Computed values

* InPbSb in P6_3mc: DFT-LDA density of states within about 0.2 eV of the Fermi level 0.407 states/eV per atom
* Ti2TaRu in Ama2: r²SCAN density of states within about 0.2 eV of the Fermi level 0.983 states/eV per atom
* Ga2Al2N3P in R3m, +1% biaxial strain in the (0001) plane: LAK density of states within about 0.2 eV of the Fermi level 0.037 states/eV per atom
* Fe3S4 in R-3m: rVV10+SOC (remark: doubtful) density of states within about 0.2 eV of the Fermi level 1.268 states/eV per atom, largest spin moment on one atom 2.704 μB, largest orbital moment on one atom, in size 0.086 μB; vs experiment: Fe3S4 (Fd-3m): ordered moment = 3 μB (for Fe, 10 K, neutron powder diffraction)
* HfCdGa2 in P4/mmm: r²SCAN density of states within about 0.2 eV of the Fermi level 0.308 states/eV per atom, mean Fermi velocity 7.947 10⁵ m/s, shear modulus (Hill average) 50.82 GPa, Young's modulus (Hill average) 131.5 GPa, elastic constant C11 166.4 GPa, elastic constant C12 78.79 GPa
* Ta2Ir in I4/mmm, ε_[001] = +2%, uniaxial: GGA-PBEsol density of states within about 0.2 eV of the Fermi level 0.887 states/eV per atom, mean Fermi velocity 4.156 10⁵ m/s, energy relative to the unstrained cell 5.131 meV/atom, uniaxial stress, positive in tension 5.346 GPa
* Si2C3 in Imm2: r²SCAN-L density of states within about 0.2 eV of the Fermi level 0.129 states/eV per atom
* SbSeO in I4/mmm, on the lattice of SbSO: TM density of states within about 0.2 eV of the Fermi level 0.131 states/eV per atom
* MgCo2Ge in P4/mmm: PBEsol+SOC density of states within about 0.2 eV of the Fermi level 0.505 states/eV per atom, largest orbital moment on one atom, in size 0.001 μB
* FePt6Cu in P4/mmm: DFT-LDA density of states within about 0.2 eV of the Fermi level 0.870 states/eV per atom, spin polarisation near the Fermi level -11.53 %, shear modulus (Hill average) 101.2 GPa, Young's modulus (Hill average) 270.9 GPa, elastic constant C11 376.9 GPa, elastic constant C12 225.4 GPa
* LaGa2 in P6/mmm, ε_[1-100] = +1%, uniaxial: GGA-PBEsol density of states within about 0.2 eV of the Fermi level 0.569 states/eV per atom, mean Fermi velocity 4.422 10⁵ m/s, energy relative to the unstrained cell 1.051 meV/atom, uniaxial stress, positive in tension 1.469 GPa
* Y3RuSn3Ge2 in P-62m: SG4 density of states within about 0.2 eV of the Fermi level 0.552 states/eV per atom
* FeHf2Si2 in P4/mbm: GGA-PBEsol density of states within about 0.2 eV of the Fermi level 0.582 states/eV per atom
* GaGe in F-43m: GGA-PBEsol density of states within about 0.2 eV of the Fermi level 0.582 states/eV per atom, mean Fermi velocity 7.652 10⁵ m/s, elastic constant C11 54.37 GPa, elastic constant C12 58.40 GPa, elastic constant C44 -0.54 GPa
* Zr6CSb in R-3: GGA-PBEsol density of states within about 0.2 eV of the Fermi level 0.776 states/eV per atom, shear modulus (Hill average) 51.08 GPa, Young's modulus (Hill average) 132.9 GPa, elastic constant C11 178.7 GPa, elastic constant C12 65.86 GPa, elastic constant C13 79.12 GPa
* Zr4P3O in Cmmm, +1.2% [001]/[010] shear strain: r²SCAN density of states within about 0.2 eV of the Fermi level 0.520 states/eV per atom, energy relative to the unstrained cell 0.404 meV/atom, shear stress 0.637 GPa
* Nb2VN3 in R32, ε_[1-100] = +1.6%, uniaxial: MS2 density of states within about 0.2 eV of the Fermi level 0.101 states/eV per atom
* Au4In3Sb in I4/mmm: BEEF-vdW density of states within about 0.2 eV of the Fermi level 0.412 states/eV per atom
* NbVRh6 in P-6m2, with the lattice vectors of NbVNi6: r²SCAN density of states within about 0.2 eV of the Fermi level 0.470 states/eV per atom
* Ni3AlZn2Ga in C2/m, -2.4% biaxial strain in the (010) plane: vdW-DF-cx density of states within about 0.2 eV of the Fermi level 0.472 states/eV per atom
* Ru4Ni in Immm: vdW-DF-cx density of states within about 0.2 eV of the Fermi level 0.997 states/eV per atom
* CdSr2RhO5 in Immm, biaxially strained by -0.75% in the (001) plane: GGA-PBEsol density of states within about 0.2 eV of the Fermi level 0.282 states/eV per atom, energy relative to the unstrained cell 1.342 meV/atom, mean in-plane stress, positive in tension -1.904 GPa
* HfTe2 in P6_3mc: DFT-LDA density of states within about 0.2 eV of the Fermi level 0.283 states/eV per atom
* Y3PSb2 in P-3m1, biaxially strained by +1.5% in the (0001) plane: HSE density of states within about 0.2 eV of the Fermi level 0.099 states/eV per atom, energy relative to the unstrained cell 4.120 meV/atom, mean in-plane stress, positive in tension 1.666 GPa
* Nb2VSi2 in P4/mbm: BLYP density of states within about 0.2 eV of the Fermi level 0.778 states/eV per atom
* VNb2TaSi4 in Pmmm, external pressure of 12 GPa: WC density of states within about 0.2 eV of the Fermi level 0.551 states/eV per atom
* Ge3SiC in Ima2: r²SCAN density of states within about 0.2 eV of the Fermi level 0.083 states/eV per atom
* Ta2Ni2Zn3 in C2/m: vdW-DF-cx density of states within about 0.2 eV of the Fermi level 0.585 states/eV per atom
* CaMgCd2Al2 in P-3m1: r²SCAN density of states within about 0.2 eV of the Fermi level 0.346 states/eV per atom
* Bi2Au2Sn in P3m1: GGA-PBEsol (remark: doubtful: it relaxed to a cell whose proportions differ from the given one's by over 8%) density of states within about 0.2 eV of the Fermi level 0.482 states/eV per atom
* SmFeSi in P4/nmm: GGA-PBEsol density of states within about 0.2 eV of the Fermi level 3.823 states/eV per atom, spin polarisation near the Fermi level 85.02 %, largest spin moment on one atom 5.604 μB
* ZrV2C2 in Immm: DFT-LDA density of states within about 0.2 eV of the Fermi level 0.384 states/eV per atom